Computed values

Formula & Symmetry & Theory & Atomic volume [Å^3/atom] & measured \\
\hline
Al$_3$GaN$_3$P & Amm2 & LAK & 13.0 & - \\
Ca2Nb2O7 & C2/m & PET-OMAD-S (machine-learned potential) & 15.8 & Ca2Nb2O7 (Pna21): volume = 12.72 Å³/atom (diffraction) \\